GGA-PBEsol predicts that V3As2Se3 (space group P-62m) (+3% shear strain between [0001] and [1-100]) (remark: not the ground state) has a net magnetization of 0.39 μ_B/atom.
GGA-PBE gives Hf2MoSi2Ti (space group P2_1/m) (ε_biax = +1.2% in the (010) plane) a net magnetization of 0.08 μ_B/atom.
As measured, MnAu2 (I4/mmm) has a saturation moment per atom of 1.16 μB (in a saturating field, field-induced ferromagnetic state, above 20 kOe). rSCAN gives MnAu2 (space group I4/mmm) a net magnetization of 1.36 μ_B/atom.
GGA-PBEsol gives BaFe2I2P2 (space group C2/m) (at the lattice parameters of BaFe2P2Br2) a net magnetization of 0.35 μ_B/atom.
GGA-PBEsol gives Co8FeNi (space group P3m1) a net magnetization of 1.54 μ_B/atom.
GGA-PBEsol predicts that Co6GaInN2 (space group P4/mmm) has a net magnetization of 0.44 μ_B/atom.
PBE+U predicts that a freestanding sheet of NiO (+2.4% in-plane uniaxial strain perpendicular to the shortest lattice vector) has a net magnetization of 1.00 μ_B/atom.
r²SCAN gives Cr4O9Sc2 (space group Pbam) a net magnetization of 0.00 μ_B/atom.
r²SCAN gives AgCoCu2 (space group P-6m2) a net magnetization of 0.46 μ_B/atom.
DFT-LDA gives SSe3V2 (space group P3m1) a net magnetization of 0.18 μ_B/atom.
optB86b-vdW gives SSe3VW (space group P3m1) (ε_biax = +3% in the (0001) plane) a net magnetization of 0.15 μ_B/atom.
r²SCAN gives Co2CuPt (space group Cm) a net magnetization of 1.04 μ_B/atom.
GGA-PBE predicts that B4Co3Fe (space group Pm) (uniaxial [001] strain of +1.5%) has a net magnetization of 0.13 μ_B/atom.
GGA-PBE predicts that HfO7RuSr3 (space group I4mm) (ε_biax = +1.6% in the (001) plane) (remark: doubtful) has a net magnetization of 0.18 μ_B/atom.
DFT-LDA predicts that Co8MoTaTi2 (space group P3m1) has a net magnetization of 0.22 μ_B/atom.
GGA-PBE predicts that CoMnNi6 (space group P4/mmm) (ε_biax = +4.5% in the (001) plane) has a net magnetization of 1.16 μ_B/atom.
Experimentally, unstrained FeNi3 (Cu3Au type, Pm-3m) has a saturation moment per atom of 1.2 μB (0 K, ordered state). GGA-PBEsol gives FeNi3 (space group R-3m) (+2% axial strain along [11-20] at fixed cross-section) a net magnetization of 1.08 μ_B/atom.
Experiment gives Cr2FeS4 (Fd-3m) a saturation moment per atom of 0.227 μB (spinel). GGA-PBEsol gives spinel Cr2FeS4 (space group Fd-3m) a net magnetization of 0.29 μ_B/atom.
GGA-PBE predicts that VNbO4 (space group Cmmm) (+1.6% biaxial strain in the (001) plane) has a net magnetization of 0.30 μ_B/atom.
GGA-PBE predicts that Cr2Cs6O5 (space group Cm) has a net magnetization of 0.31 μ_B/atom.
As measured, Fe0.5Ni0.5 (alloy, Fm-3m) has a saturation moment per atom of 1.65 μB (magnetisation). r²SCAN gives L10 FeNi a net magnetization of 1.75 μ_B/atom.
PBE+U gives BiFe2O6Ti (space group R3) (uniaxial [0001] strain of -0.8%) a net magnetization of 0.10 μ_B/atom.
GGA-PBEsol gives HfO4V (space group I-4m2) a net magnetization of 0.17 μ_B/atom.
When unstrained FeNaO2 (R-3m) is measured, the saturation moment per atom is 1.25 μB (in a saturating field, pulsed-field magnetization to 25 T). GGA-PBE predicts that FeNaO2 (space group C2/m) (ε_biax = -1% in the (100) plane) has a net magnetization of 0.00 μ_B/atom.